With r2SCAN meta-GGA, we obtain for MnCo2InN (P4/mmm) a magnetic moment of 1.05 μB/atom.
Calculations on Mg2MoSe5 (Cmcm) (at 15 GPa) with BEEF-vdW (remark: doubtful) yield a refractive index at 589 nm of 2.576.
Calculations on HfCo$_{2}$P$_{2}$ (I4/mmm) with PBEsol+SOC yield a calculated band gap of 0.00 eV.
With DFT (PBEsol), we obtain for Mg2ScN (R-3m) an elastic constant C44 of 14.78 GPa, a Poisson's ratio (Hill average) of 0.313, a longitudinal speed of sound in a polycrystal of 6.132 km/s, a transverse speed of sound in a polycrystal of 3.197 km/s and an elastic Debye temperature of 411.8 K.
Calculations on C$_{3}$H$_{9}$ISn (P2$_{1}$/m) with rVV10 yield a volume of 13.2 Å³/atom.
Calculations on ZnAsP (R3m) with DFT (PBEsol) yield a volume of 17.1 Å³/atom.
Calculations on Sr$_{2}$Y$_{2}$O$_{5}$ (P4/mmm) (on the lattice of Sr2Sc2O5) with r2SCAN meta-GGA yield a median energy of the optical transitions of 9.277 eV.
With rVV10, we obtain for C6H6AlIO2 (P-1) a calculated band gap of 2.93 eV.
Calculations on NbAs$_{2}$ (niobium diarsenide) (C2/m) with PET-OMat-S (machine-learned potential) yield a volume of 18.6 Å³/atom. In the lab, it shows a volume of 18.01 Å³/atom (295 K, diffraction).
With r2SCAN meta-GGA, we obtain for Ag$_{2}$HgSiS$_{3}$Te (Cm) (+2% biaxial strain in the (010) plane) a volume of 24.7 Å³/atom.
With mBJ, we obtain for Lu2Zr2S7 (Fd-3m) a calculated smallest direct gap of 1.285 eV.
Calculations on MnO (manganese(II) oxide) (P6$_{3}$mc) (on the lattice of CdO) with PBEsol+DMFT yield a calculated band gap of 2.48 eV. Experimentally, unstrained MnO (Fm-3m) has a band gap of 3.6 eV.